First-principles data

compound; space group; system; expt.; functional; remark; result
MgZn2O3; Imm2; (010) surface, 14.5 Å film; -; PBEsol; -; "mean distance to the nearest neighbour 1.939 Å; distance between the film's outermost nuclei 12.85 Å; shortest distance between two atoms 1.853 Å"
Hg2ZnSeTe2; I-4m2; (100) surface, 6.7 Å film; -; PBE; -; calculated smallest direct gap 0.803 eV
ThRh2Si2; No. 139; (100) slab, 6.1 Å slab; -; PBEsol; -; work function 4.13 eV
ordered Zr0.5Ti0.5C; No. 166; (11-20) slab, 4.8 Å slab; -; r²SCAN; -; work function 3.69 eV
Cu2WS4; -; 2D form; -; HSE03; -; "calculated widest gap near the Fermi level 2.273 eV; calculated gap between filled and empty levels 2.273 eV"
Be2GeSiAs4; No. 82; S replacing As, substitution level 1/16; -; PBEsol; -; "calculated widest gap near the Fermi level 0.345 eV; calculated gap between filled and empty levels 0.000 eV"
ilmenite-type ZnTiO3; -; (0001) slab, 4.6 Å slab; bulk ZnTiO3 (R-3): band gap = 3.1 eV; PBE+U; -; calculated smallest direct gap 3.482 eV
ordered PdGe0.5Si0.5; No. 26; -; -; WC; doubtful: it includes the strain energy of another functional's geometry; formation energy -0.54 eV/atom
In3PAs2; No. 156; -; In3PAs2 (alloy, F-43m): band gap = 0.7 eV (0 K, transmission edge and photoluminescence); HSE06; -; calculated band gap 0.72 eV
WNb2VO8; No. 47; -; -; PBE; doubtful: the cell and its end members may not have kept one structure; energy of mixing from WV3O8 and WNb3O8 in the Pmmm structure -0.149 meV/atom
CaPb3I8; P-3m1; sheet, 1 layer; -; PBE; -; electron affinity 3.63 eV
AlBN2; No. 160; (11-20) slab, 4.3 Å slab; -; rev-vdW-DF2; -; electron affinity 3.87 eV
Ga2AlInAs2BiSb; Pm; -; -; PET-MAD-S 1.6 (machine-learned potential); -; formation energy -0.27 eV/atom
Ti2CuAl; No. 65; neutral Cu monovacancy, 32 atoms per supercell, pure elements as reference; -; PET-OMat-S (machine-learned potential); -; formation energy 1.71 eV
Au2AgSn; Cmcm; (010) surface, 10.2 Å film; -; PBEsol; -; "mean distance to the nearest neighbour 2.884 Å; distance between the film's outermost nuclei 8.070 Å; shortest distance between two atoms 2.874 Å"
K2RhF6; -; (10-10)-oriented film, ~10 Å thick, outermost K replaced by Na; -; AM05; -; magnetic moment 0.11 μB/atom
Mo3ReS8; No. 25; Bi replacing Mo (site 1 of 3), substitution level 1/6; -; PBE+D3(BJ); -; "lattice constant a 3.287 Å; lattice constant b 11.75 Å; lattice constant c 5.618 Å; mean distance from the doped site to its 6 nearest neighbours 2.622 Å; change in volume per atom 5.273 %"
ordered Sn1.5Ge1.5P4; No. 174; -; -; MACE-MPA-0 (machine-learned potential); -; formation energy 0.08 eV/atom
TaV4Mo; No. 216; neutral vanadium-on-Ta antisite defect, 24 atoms per supercell; -; PBEsol; -; density of states within about 0.4 eV of the Fermi level 0.718 states/eV per atom
La2TiMoN4; No. 187; S replacing N (next to 3 La, 1 N and 3 Ti), substitution level 1/16; -; PBEsol; -; "lattice constant a 3.176 Å; lattice constant c 11.83 Å; mean distance from the doped site to its 7 nearest neighbours 2.479 Å; change in volume per atom 2.766 %"
Na3YCl6; No. 148; (11-20) slab, 10.5 Å slab; -; PBEsol; -; calculated band gap 4.40 eV
AlBNAs; R3m; (11-20) surface, 8.1 Å film; -; HSE06@PBE; -; electron affinity 3.85 eV
ordered PbS0.8Se0.2; No. 12; neutral Pb monovacancy (site 1 of 3), 30 atoms per supercell, pure elements as reference; -; PBEsol; -; formation energy 2.22 eV
W2MoSi6; No. 69; (100) slab, 9.1 Å slab; -; r²SCAN; -; "mean distance to the nearest neighbour 2.520 Å; distance between the film's outermost nuclei 6.870 Å; shortest distance between two atoms 2.489 Å"